According to DFT-r2SCAN, Cu2AuGe (P63/mmc) has a total magnetic moment per atom of 0.0 Bohr magnetons per atom. According to r²SCAN+DMFT at 600 K with a fixed double counting, TiMnSn4 (P6222, #180) (double counting: fixed, bands: r2scan, kelvin: 600) has a DMFT magnetic-ion character of the band-edge states (lesser of the two edge values, 0 if there is no gap or a broad band defines it) of 0.00 %. At the DFT-r2SCAN level, W3SiN5 (R3m, #160) shows a total magnetic moment per atom of 0.0 Bohr magnetons per atom. At the diffusion Monte Carlo on cohesion (with LDA's fixed nodes) level, SiF4 (I-43m, #217) shows an E_coh (DMC) of 5.11 eV atom⁻¹. At the r²SCAN+U+rVV10 level, TiSbO2 (C2/c, #15) shows a volumetric mass density of 5.18 g/cm^3, a decomposition energy ΔE_d (compound minus competing phases) of 55 meV atom⁻¹ and a Fermi-level density of states of 0.02 per eV per atom. At the DFT-HSE06 level, rock-salt BaS (Fm-3m) shows a computed VBM–CBM gap of 3.1 eV. Measurements on it find a band gap of 3.88 eV. According to r²SCAN+rVV10, BiAl2Se5 (P1, #1) has a computed VBM–CBM gap of 0.7 eV. At the r²SCAN+rVV10 level, NiRh4Bi5 (P-6m2, #187) shows a computed VBM–CBM gap of 0.0 eV. According to HSE06 fit to orders, CoFeVO5 (Pnma) (transition: Curie) has a Curie-Weiss temperature from HSE06 energy mapping of -299 K. According to r²SCAN+U, Sr2NiO4 (I4/mmm, #139) has a volumetric mass density of 5.48 g/cm^3 and a Fermi-level density of states of 0.655 per eV per atom. At the DFT-r2SCAN level, CaMgRh2O5 (Pmc21, #26) shows a volume per atom of 11 Å³/atom. According to DFT-r2SCAN, Li2AgF6 (P42/mnm, #136) has a modulus of rigidity (G) of 18 GPa and a Young modulus of 49 GPa.